S3 Zr1 (P21/m) / PBEsol / a 5.080 Å / cell length b 3.601 Å / c-axis length 9.091 Å / unit cell parameter beta 97.14 deg; vs lab value: a = 5.124, b = 3.624, c = 8.98 Å (diffraction, on the paper's own axes)
D03 Fe3Si / r2SCAN+rVV10 / volume 11.0 Å^3/atom; vs lab value: volume = 11.24 Å³/atom (diffraction)
Eu1 Pd2 Si2 (I4/mmm) / vdW-DF2 (remark: without LO-TO splitting) / top zone-centre optical mode 312 1/cm; vs lab value: highest zone-centre phonon = 339 cm⁻¹ (tetragonal ThCr2Si2-type, single crystal, 300 K, Raman scattering)
As1 Zn1 (Pbca) / r2SCAN-L / volume 19.6 Å^3/atom; vs lab value: volume = 19.46 Å³/atom (100 K, diffraction)